Computed values

When rutile germanium(IV) oxide (P42/mnm) (biaxial ε∥ = +1.5%, (001) plane) is calculated with DFT-PBEsol, the lattice constant a is 4.497 Å, the c-axis length is 2.860 Å, the ρ is 6.008 g/cm3, the average nearest-neighbor distance ⟨dNN⟩ is 1.882 Å, the d_min(Ge–first shell) is 1.882 Å and the maximum first-shell bond length around germanium is 1.956 Å. Experimentally, unstrained GeO2 (P42/mnm) has a = 4.396 Å (298 K, X-ray powder diffraction). Experimentally, unstrained GeO2 (tetragonal, P42/mnm) has a density of 6.239 g/cm³ (298 K).

When C54-titanium disilicide is calculated with DFT-PBEsol, the lattice constant a is 4.758 Å, the b-axis lattice constant is 8.177 Å, the c-axis length is 8.505 Å, the ρ is 4.177 g/cm3, the average nearest-neighbor distance ⟨dNN⟩ is 2.523 Å and the d_min(Si–first shell) is 2.517 Å. In the lab, TiSi2 (Fddd) shows a = 4.8, b = 8.27, c = 8.55 Å (quoted from Rosenkranz and Frommeyer, on the paper's own axes) and a density of 4.1 g/cm³.

When Zn3STe2 (I-4m2) is calculated with DFT-PBEsol, the lattice constant a is 4.142 Å, the c-axis length is 17.37 Å, the ρ is 5.387 g/cm3 and the average nearest-neighbor distance ⟨dNN⟩ is 2.496 Å.

We ran DFT-r2SCAN on scheelite-type NaO4I (I41/a) (remark: doubtful) and found that its lattice constant a is 5.302 Å, its c-axis length is 11.76 Å and its average nearest-neighbor distance ⟨dNN⟩ is 1.899 Å. In experiments on it, a = 5.32, c = 11.93 Å (scheelite type).

We ran DFT-PBEsol on AlBP2 (P3m1) (+1% biaxial strain in the (11-20) plane) and found that its lattice constant a is 3.508 Å, its c-axis length is 6.049 Å, its ρ is 2.587 g/cm3, its average nearest-neighbor distance ⟨dNN⟩ is 2.088 Å, its d_min(P–first shell) is 1.990 Å and its maximum first-shell bond length around phosphorus is 2.399 Å.

We ran DFT-PBEsol on ScAlN2 (P4/mmm) and found that its lattice constant a is 3.037 Å, its c-axis length is 4.315 Å, its ρ is 4.171 g/cm3 and its average nearest-neighbor distance ⟨dNN⟩ is 2.147 Å.

We ran DFT-PBEsol on V2AlC MAX phase (P63/mmc) (at 6 GPa) and found that its lattice constant a is 2.849 Å, its c-axis length is 12.90 Å, its ρ is 5.160 g/cm3, its average nearest-neighbor distance ⟨dNN⟩ is 2.158 Å, its d_min(V–first shell) is 1.985 Å and its maximum first-shell bond length around vanadium is 1.985 Å. Experimentally, V2AlC (211 MAX phase, P63/mmc) at ambient pressure has a density of 4.8 g/cm³. Experimentally, V2AlC (P63/mmc) at ambient pressure has a = 2.91, c = 13.14 Å (powder, XRD).

When CuAl3 (Cmmm) is calculated with DFT-PBEsol, the lattice constant a is 5.448 Å, the b-axis lattice constant is 7.774 Å, the c-axis length is 2.783 Å, the ρ is 4.071 g/cm3 and the average nearest-neighbor distance ⟨dNN⟩ is 2.724 Å.

When beta-cristobalite silicon(IV) oxide (I-42d) (biaxial ε∥ = -4.5%, (110) plane) is calculated with DFT-r2SCAN, the lattice constant a is 4.870 Å, the c-axis length is 6.995 Å, the ρ is 2.409 g/cm3, the average nearest-neighbor distance ⟨dNN⟩ is 1.611 Å, the d_min(O–first shell) is 1.611 Å and the maximum first-shell bond length around oxygen is 1.612 Å. When unstrained SiO2 (amorphous, fused quartz fiber) is measured, the density is 2.2 g/cm³. When unstrained SiO2 (β-cristobalite, I-42d) is measured, a = 5.07, c = 7.17 Å.

We ran DFT-PBEsol on strontium zinc nitride (Sr2ZnN2) (I4/mmm) (biaxial ε∥ = +1.5%, (001) plane) and found that its lattice constant a is 3.884 Å, its c-axis length is 12.64 Å, its ρ is 4.680 g/cm3, its average nearest-neighbor distance ⟨dNN⟩ is 2.091 Å, its d_min(Sr–first shell) is 2.494 Å and its maximum first-shell bond length around strontium is 2.752 Å. Experimentally, unstrained Sr2ZnN2 (I4/mmm) has a = 3.857, c = 12.935 Å (diffraction).

When rock-salt RbF (Fm-3m) is calculated with DFT-PBEsol, the lattice constant a is 5.609 Å, the ρ is 3.933 g/cm3, the average nearest-neighbor distance ⟨dNN⟩ is 2.804 Å and the mean bond length at the Rb site for 6-fold coordination is 2.804 Å. When RbF (Fm-3m) is measured, a = 5.652 Å (fcc, 298 K) and the density is 3.8665 g/cm³ (NaCl structure).

When rock-salt NaCl (under 4 GPa pressure) is calculated with DFT-PBEsol, the lattice constant a is 5.382 Å, the ρ is 2.490 g/cm3, the average nearest-neighbor distance ⟨dNN⟩ is 2.691 Å, the d_min(Na–first shell) is 2.691 Å, the maximum first-shell bond length around sodium is 2.691 Å and the (V − V0)/V0 is -10.71 %. As measured, NaCl (rock salt, Fm-3m) at ambient pressure has a = 5.628 Å (native rock salt, trace KCl) and a density of 2.17 g/cm³.

We ran DFT-PBEsol on Al2PAs (P3m1) (biaxial ε∥ = -2.4%, (11-20) plane) and found that its lattice constant a is 3.882 Å, its c-axis length is 6.308 Å, its ρ is 3.158 g/cm3, its average nearest-neighbor distance ⟨dNN⟩ is 2.363 Å, its d_min(P–first shell) is 2.345 Å and its maximum first-shell bond length around phosphorus is 2.381 Å.

We ran DFT-PBEsol on hafnium germanide (Hf2Ge) (I4/mcm) (biaxial ε∥ = +0.75%, (001) plane) and found that its lattice constant a is 6.594 Å, its c-axis length is 5.239 Å, its ρ is 12.53 g/cm3, its average nearest-neighbor distance ⟨dNN⟩ is 2.750 Å, its d_min(Hf–first shell) is 2.816 Å and its maximum first-shell bond length around hafnium is 3.525 Å. In the lab, unstrained Hf2Ge (CuAl2 type, I4/mcm) shows a = 6.58, c = 5.37 Å.

We ran DFT-PBEsol on NaTl-type lithium aluminide and found that its lattice constant a is 6.320 Å, its ρ is 1.785 g/cm3 and its average nearest-neighbor distance ⟨dNN⟩ is 2.736 Å. Experiment gives it a = 6.38 Å (δ, precipitate in Al-Li alloys) and a density of 1.725 g/cm³ (δ, cubic).

When the Ni-Ga compound Ni2Ga3 (P-3m1) is calculated with DFT-PBEsol, the lattice constant a is 4.010 Å, the c-axis length is 4.848 Å, the ρ is 8.034 g/cm3 and the average nearest-neighbor distance ⟨dNN⟩ is 2.416 Å. In the lab, Ni2Ga3 (P-3m1) shows a = 4.054, c = 4.882 Å (β', trigonal or hexagonal).